{"formula": "hexagonal lanthana", "sg": "P-3m1", "case": "-1.5% isotropic strain within the (0001) plane", "lab value": "La2O3 (C-form, Ia-3): optical gap 5.6 eV (film, onset of strong absorption, UV absorption edge)", "xc": "HSE06@PBE", "calculated E_g^dir [eV]": 5.817}
{"formula": "In6Se5S", "case": "sheet, +2% uniaxial strain along a shortest lattice vector", "xc": "PBEsol", "calculated E_g^dir [eV]": 1.626}
{"formula": "trigonal PbCdS2", "sg": "P3m1", "case": "using the CdHgS2 cell parameters", "xc": "B3LYP", "calculated E_g^dir [eV]": 2.853}
{"formula": "cubic lithium fluoride", "sg": "Fm-3m", "lab value": "band gap 13.7 eV (single crystal, optical absorption)", "xc": "PBE", "calculated E_g^dir [eV]": 8.749}
{"formula": "BiSbSeTe2", "case": "2D sheet", "xc": "HSE06@PBE", "calculated E_g^dir [eV]": 1.720}
{"formula": "trigonal ScInNP", "sg": "P3m1", "case": "+1.5% isotropic strain within the (0001) plane", "xc": "HSE06", "calculated E_g^dir [eV]": 1.895}
{"formula": "rock-salt magnesia", "case": "-1.6% isotropic strain within the (001) plane", "lab value": "unstrained MgO (Fm-3m): band gap 7.6 eV", "xc": "HSE06@PBE", "calculated E_g^dir [eV]": 6.409}
{"formula": "cubic barium tin oxide", "case": "starting from the R3m structure", "lab value": "smallest direct gap 3.1 eV (cubic perovskite, single crystal, optical transmission)", "xc": "GW (G0W0 from PBE)", "calculated E_g^dir [eV]": 2.507}
{"formula": "cubic In4ZnCdO8", "sg": "F-43m", "case": "+2% isotropic strain within the (110) plane", "xc": "HSE06@PBE", "calculated E_g^dir [eV]": 2.548}
{"formula": "monoclinic ZnMg2O3", "sg": "C2/m", "case": "+1.5% isotropic strain within the (001) plane", "xc": "PBEsol", "calculated E_g^dir [eV]": 2.899}
{"formula": "wurtzite zinc(II) oxide", "lab value": "band gap 3.2 eV (bulk)", "xc": "PBEsol0", "calculated E_g^dir [eV]": 3.108}
{"formula": "tetragonal Zr2GeSiO8", "sg": "I-4", "case": "+2% isotropic strain within the (100) plane", "xc": "HSE06@PBE", "calculated E_g^dir [eV]": 6.062}
{"formula": "tetragonal ZrHf2Pb3O9", "sg": "P4/mmm", "xc": "PBE", "calculated E_g^dir [eV]": 2.462}
{"formula": "ZnHgSSe", "sg": "P3m1", "case": "at 1.5 GPa", "xc": "PBEsol", "calculated E_g^dir [eV]": 0.170}
{"formula": "trigonal GaInSSe", "sg": "P3m1", "xc": "HSE06@PBE", "calculated E_g^dir [eV]": 1.385}
{"formula": "51R-silicon carbide", "lab value": "SiC (3C, F-43m): smallest direct gap 6.0 eV (298 K)", "xc": "GFN1-xTB (tight binding)", "calculated E_g^dir [eV]": 3.015}
{"formula": "beta-quartz germania", "lab value": "GeO2 (rutile, P42/mnm): optical gap 5.35 eV (direct-allowed transition)", "xc": "HSE06@PBE", "calculated E_g^dir [eV]": 5.252}
{"formula": "orthorhombic SiGe", "sg": "Pmm2", "xc": "r²SCAN", "calculated E_g^dir [eV]": 0.843}
{"formula": "wurtzite AlSb", "sg": "P63mc", "case": "+1% biaxial strain in the (11-20) plane, other dimensions held", "lab value": "unstrained AlSb (F-43m): smallest direct gap 2.22 eV", "xc": "AM05", "calculated E_g^dir [eV]": 0.953}
{"formula": "H2TaNbO6", "sg": "R-3", "xc": "HSE06", "calculated E_g^dir [eV]": 3.960}
{"formula": "tetragonal Al2GaP3", "sg": "I-4m2", "xc": "HSE06@PBE", "calculated E_g^dir [eV]": 2.603}
{"formula": "hexagonal Pb2KPF2", "sg": "P-6m2", "case": "pressurized to 2 GPa", "xc": "HSE06@PBE", "calculated E_g^dir [eV]": 1.614}
{"formula": "trigonal YInO3", "sg": "P3m1", "xc": "HSE06@PBE", "calculated E_g^dir [eV]": 3.508}
{"formula": "ScGa2AlSe6", "sg": "R3", "xc": "PBE0", "calculated E_g^dir [eV]": 2.338}